Simulation summary

formula & space group & system & theory & remark & result & experiment \\
\hline
rhombohedral HfO$_3$Zn & R32 & - & PBEsol & - & CBM effective mass 0.36 mₑ & - \\
Sn3GeO8 & Pmmm & - & r2SCAN & - & average volume per atom 11.5 Å3/atom & - \\
LaPd2In & P63/mmc & at 8 GPa & PBEsol & - & calculated energy gap 0.00 eV & - \\
rhombohedral LaO$_{12}$Sb$_5$ & R-3m & +2.4% (0001) biaxial strain & HSEsol & - & calculated minimum direct energy gap 4.381 eV & - \\
sphalerite (SZn) & - & - & LDA & - & average volume per atom 19.0 Å3/atom & volume = 20.51 Å³/atom (diffraction) \\
rhombohedral Al$_7$Cu$_3$Eu & R-3c & - & PBE+U & - & a 7.859 Å; length of lattice vector c 20.92 Å & - \\
orthorhombic Au$_4$CuIn$_2$Sn & Pmm2 & at a pressure of 16 GPa & PBEsol & - & density of states within about 0.2 eV of the Fermi energy 0.295 states/eV per atom & - \\
trigonal MoNbSe$_3$Te & P3m1 & -0.8% (0001) biaxial strain & PBE+D3(BJ) & - & density of states within about 0.2 eV of the Fermi energy 0.739 states/eV per atom; ΔE vs. the undeformed cell 1.973 meV atom⁻¹; avg. in-plane stress (+ = tension) -1.375 GPa & - \\
GeTe & - & 2D form, biaxial in-plane strain ε = +1.5% & PBEsol & - & CBM depth below vacuum 3.50 eV & - \\
Tl2MgZnH6 & Fm-3m & +0.8% biaxial strain in the (110) plane & HSEsol & doubtful: the step to a band edge, which was taken from another method's bands, may not hold here & calculated minimum direct energy gap 1.566 eV & - \\
hexagonal GePtSi & P-62m & at a pressure of 3 GPa & PBEsol & - & a 7.585 Å; length of lattice vector c 2.760 Å; D$_{calc}$ 10.72 g/cm^3; avg. NN distance r$_{NN}$ 2.609 Å; avg. NN distance at the Ge site (4 neighbors) 2.627 Å & - \\
orthorhombic ordered MoS$_{0.5}$Te$_{1.5}$ & Imm2 & +1% (010) biaxial strain & r²SCAN+rVV10 & - & average volume per atom 24.4 Å3/atom & - \\